{"formula": "Li₂TaNbO₆", "sg": "Amm2", "xc": "DFT (PBEsol)", "cell volume per atom [Å3/atom]": 13.9}
{"formula": "W2RhAl", "sg": "I4/mmm", "xc": "SOGGA", "DOS within ~0.2 eV of EF [states/eV per atom]": 0.601, "average vF [10⁵ m/s]": 5.098}
{"formula": "Ti₆AgSb₂", "sg": "P-62m", "xc": "PET-OMAD-S (machine-learned potential)", "cell volume per atom [Å3/atom]": 17.9}
{"formula": "TiAuIn", "sg": "P6₃/mmc", "xc": "TM", "DOS within ~0.2 eV of EF [states/eV per atom]": 0.926}
{"formula": "Sn₂Ge₄SiC", "sg": "Fmm2", "case": "uniaxially strained by +0.8% along [001]", "xc": "GFN1-xTB (tight binding)", "cell volume per atom [Å3/atom]": 22.1}
{"formula": "Ta₂WMo₂", "sg": "I4mm", "xc": "r2SCAN meta-GGA", "cell volume per atom [Å3/atom]": 16.5}
{"formula": "YVS₄", "sg": "P-1", "case": "under 1 GPa", "xc": "PET-OMat-S+D3(BJ) (machine-learned potential)", "lowest q = 0 optical phonon frequency ν_opt (minus sign if imaginary) [cm-1]": 79.92}
{"formula": "Fe₉Ge", "sg": "C2/m", "case": "under 10 GPa", "xc": "DFT-LDA", "magnetization M [Bohr magnetons per atom]": 1.92}
{"formula": "CaMg5Se6", "sg": "C2/m", "case": "at 4 GPa", "xc": "vdW-DF-C09", "cell volume per atom [Å3/atom]": 20.2}
{"formula": "Sc₂Mn₂Ni₃Rh", "sg": "Fmmm", "xc": "r2SCAN meta-GGA", "cell volume per atom [Å3/atom]": 14.2}
{"formula": "Mg₂SiSe₄", "sg": "I-42m", "xc": "DD-r2SCANH", "calculated VBM–CBM gap [eV]": 4.56}
{"formula": "ferroelectric LiNbO₃", "experiment": "volume = 10.62 Å³/atom (293 K, diffraction)", "xc": "vdW-DF3-opt1", "cell volume per atom [Å3/atom]": 10.5}
{"formula": "AlSbO4", "sg": "Cmcm", "case": "on the lattice of AlAsO4", "xc": "GW (G₀W₀@HSE06)", "calculated VBM–CBM gap [eV]": 4.43}
{"formula": "Ba₂LaTaO₆", "sg": "R-3", "case": "uniaxially strained by +2.4% along [1-100]", "xc": "HSE06+BSE", "remark": "doubtful", "EB of the lowest-lying direct exciton [eV]": 0.625, "n(589 nm) with excitonic effects": 2.189}
{"formula": "LaScTa2O8", "sg": "C2", "xc": "RS-DDH", "calculated min. direct gap [eV]": 5.911}
{"formula": "AlIn₂Te₂S₂", "sg": "Cm", "xc": "PET-OMAD-S (machine-learned potential)", "GH [GPa]": 21.07, "isotropic Young's modulus in the Voigt–Reuss–Hill (VRH) scheme [GPa]": 54.02, "ν (Hill average)": 0.282, "polycrystalline longitudinal sound velocity [km/s]": 3.542, "vt (polycrystal) [km/s]": 1.952, "ΘD (elastic) [K]": 222.4}